First-principles data

DFT (PBEsol) run on YRu3Si2 (space group P6/mmm, No. 191), (0001) in-plane biaxial strain of -2% finished: a = 5.381 Å, lattice parameter c = 3.695 Å, density = 8.032 g/cc, mean nearest-neighbour distance = 2.529 Å, distance from silicon to the closest atom in its first coordination shell = 2.414 Å, maximum first-shell bond length around silicon = 2.414 Å
DFT (PBE) run on NbCrSi (space group P-62m), +0.8% uniaxial strain along [11-20] finished: a = 6.647 Å, lattice parameter c = 3.304 Å, density = 6.786 g/cc, mean nearest-neighbour distance = 2.482 Å, distance from chromium to the closest atom in its first coordination shell = 2.365 Å, maximum first-shell bond length around chromium = 2.943 Å; vs measured: unstrained NbCrSi (Fe2P type, P-62m): a = 6.598, c = 3.359 Å (X-ray diffraction), density = 6.6 g/cm³ (direct density measurement)
rev-vdW-DF2 run on ordered ZnS0.25Se0.75 (space group Pmm2, No. 25), at a pressure of 6 GPa finished: a = 3.510 Å, lattice parameter b = 3.564 Å, lattice parameter c = 11.70 Å, density = 6.019 g/cc, mean nearest-neighbour distance = 2.487 Å, distance from selenium to the closest atom in its first coordination shell = 2.527 Å
DFT-LDA run on Ca4SiIBr3 (space group P-43m) finished: a = 6.799 Å, density = 2.932 g/cc, mean nearest-neighbour distance = 2.904 Å
DFT (PBE) run on In4GaP2Sb3 (space group R3m) finished: a = 4.441 Å, lattice parameter c = 54.48 Å, density = 5.119 g/cc, mean nearest-neighbour distance = 2.654 Å, distance from gallium to the closest atom in its first coordination shell = 2.389 Å, maximum first-shell bond length around gallium = 2.389 Å
DFT (r2SCAN) run on HfRhGe (space group P-62m, No. 189) finished: a = 6.569 Å, lattice parameter c = 3.912 Å, density = 12.06 g/cc, mean nearest-neighbour distance = 2.603 Å, distance from rhodium to the closest atom in its first coordination shell = 2.516 Å, maximum first-shell bond length around rhodium = 3.123 Å; vs measured: a = 6.591, c = 3.882 Å (X-ray powder diffraction)
PBE+D3(BJ) run on Sb4SSe2Te3 (space group Cm, No. 8) finished: a = 19.39 Å, lattice parameter b = 4.122 Å, lattice parameter c = 7.142 Å, density = 6.215 g/cc, mean nearest-neighbour distance = 2.901 Å, β angle of the conventional unit cell = 97.22 degrees
DFT (PBEsol) run on Ga2AsCl (space group Pmn21, No. 31), (001) in-plane biaxial strain of -2% finished: a = 3.866 Å, lattice parameter b = 5.594 Å, lattice parameter c = 9.420 Å, density = 4.072 g/cc, mean nearest-neighbour distance = 2.423 Å, distance from chlorine to the closest atom in its first coordination shell = 2.506 Å
DFT (PBE) run on Ta2O5 (space group Cmmm), +3% biaxial strain in the (001) plane finished: a = 3.987 Å, lattice parameter b = 13.54 Å, lattice parameter c = 3.878 Å, density = 7.008 g/cc, mean nearest-neighbour distance = 1.979 Å, distance from oxygen to the closest atom in its first coordination shell = 1.940 Å; vs measured: unstrained Ta2O5 (phase not stated): density = 8.2 g/cm³ (given as specific gravity)
DFT (PBE) run on TiAl3-type TaGa3, at a pressure of 3 GPa finished: a = 3.813 Å, lattice parameter c = 8.693 Å, density = 10.25 g/cc, mean nearest-neighbour distance = 2.696 Å, distance from tantalum to the closest atom in its first coordination shell = 2.696 Å, maximum first-shell bond length around tantalum = 2.891 Å; vs measured: TaGa3 (D022, I4/mmm) at ambient pressure: a = 3.796, c = 8.704 Å
DFT (PBEsol) run on Ni2AuIn2 (space group P3m1, No. 156) finished: a = 4.276 Å, lattice parameter c = 5.220 Å, density = 10.93 g/cc, mean nearest-neighbour distance = 2.558 Å
PBE+D3(BJ) run on VPtTe4 (space group P2/m, No. 10) finished: a = 5.624 Å, lattice parameter b = 3.830 Å, lattice parameter c = 6.842 Å, density = 8.524 g/cc, mean nearest-neighbour distance = 2.690 Å, β angle of the conventional unit cell = 90.88 degrees
DFT (PBE) run on BaSc2HfO6 (space group R32) finished: a = 5.735 Å, lattice parameter c = 14.29 Å, density = 6.141 g/cc, mean nearest-neighbour distance = 2.069 Å
DFT (PBE) run on GaAl5As6 (space group Cm, No. 8), +2% strain applied along the [100] axis finished: a = 15.35 Å, lattice parameter b = 4.041 Å, lattice parameter c = 9.607 Å, density = 3.790 g/cc, mean nearest-neighbour distance = 2.483 Å, distance from gallium to the closest atom in its first coordination shell = 2.496 Å
DFT (PBEsol) run on Fe8PtNi3 (space group P-3m1, No. 164) finished: a = 2.544 Å, lattice parameter c = 24.82 Å, density = 9.764 g/cc, mean nearest-neighbour distance = 2.493 Å, distance from iron to the closest atom in its first coordination shell = 2.476 Å, maximum first-shell bond length around iron = 2.678 Å
DFT (PBEsol) run on TaNb3As2P2 (space group Cm), -1% biaxial strain in the (001) plane finished: a = 11.81 Å, lattice parameter b = 3.331 Å, lattice parameter c = 6.837 Å, density = 8.635 g/cc, mean nearest-neighbour distance = 2.527 Å, distance from phosphorus to the closest atom in its first coordination shell = 2.498 Å
PBE+D3(BJ) run on 1T-tin diselenide (space group P-3m1, No. 164), -0.75% strain applied along the [1-100] axis finished: a = 3.821 Å, lattice parameter c = 6.028 Å, density = 6.000 g/cc, mean nearest-neighbour distance = 2.722 Å, distance from selenium to the closest atom in its first coordination shell = 2.722 Å, maximum first-shell bond length around selenium = 2.731 Å; vs measured: unstrained SnSe2 (P-3m1): a = 3.81, c = 6.14 Å (single crystal); unstrained SnSe2 (trigonal, P-3m1): density = 6.01 g/cm³
DFT (PBE) run on Si4GeC3 (space group P-43m, No. 215) finished: a = 4.685 Å, density = 3.569 g/cc, mean nearest-neighbour distance = 2.004 Å, distance from germanium to the closest atom in its first coordination shell = 2.216 Å, maximum first-shell bond length around germanium = 2.216 Å
DFT (PBE) run on YSc2In2N5 (space group R-3m, No. 166) finished: a = 3.331 Å, lattice parameter c = 39.83 Å, density = 6.228 g/cc, mean nearest-neighbour distance = 2.324 Å, distance from nitrogen to the closest atom in its first coordination shell = 2.282 Å, maximum first-shell bond length around nitrogen = 2.369 Å
PBE+D3(BJ) run on hafnium ditelluride (space group P-3m1, No. 164), (0001) in-plane biaxial strain of +1.2% finished: a = 3.930 Å, lattice parameter c = 6.525 Å, density = 8.252 g/cc, mean nearest-neighbour distance = 2.878 Å, distance from hafnium to the closest atom in its first coordination shell = 2.878 Å, maximum first-shell bond length around hafnium = 2.878 Å; vs measured: unstrained HfTe2 (octahedral, P-3m1): a = 3.949, c = 6.651 Å (metal-rich sample)
r²SCAN+D3(BJ) run on NbS2Cl2 (space group C2/m, No. 12), -2.4% strain applied along the [100] axis finished: a = 6.098 Å, lattice parameter b = 11.19 Å, lattice parameter c = 6.621 Å, density = 3.575 g/cc, mean nearest-neighbour distance = 2.316 Å, distance from sulfur to the closest atom in its first coordination shell = 2.000 Å; vs measured: NbS2Cl2 (C2/m): a = 6.278, b = 11.091, c = 6.693 Å (crystal structure determination, on the paper's own axes); unstrained NbS2Cl2 (monoclinic, C2/m): density = 3.45 g/cm³ (X-ray density)
DFT (PBEsol) run on Cd3BN3 (space group P4/mmm, No. 123) finished: a = 3.298 Å, lattice parameter c = 8.480 Å, density = 7.024 g/cc, mean nearest-neighbour distance = 1.889 Å, distance from boron to the closest atom in its first coordination shell = 1.357 Å, maximum first-shell bond length around boron = 1.357 Å
PBE+U run on Ba2Hg3Ni7O14 (space group C2/m) finished: a = 11.04 Å, lattice parameter b = 6.076 Å, lattice parameter c = 10.21 Å, β angle of the conventional unit cell = 91.20 degrees
DFT (PBEsol) run on ordered In0.25Al0.75N (space group P3m1, No. 156), (0001) in-plane biaxial strain of -1% finished: a = 3.175 Å, lattice parameter c = 10.52 Å, density = 4.552 g/cc, mean nearest-neighbour distance = 1.910 Å, distance from indium to the closest atom in its first coordination shell = 2.062 Å, maximum first-shell bond length around indium = 2.179 Å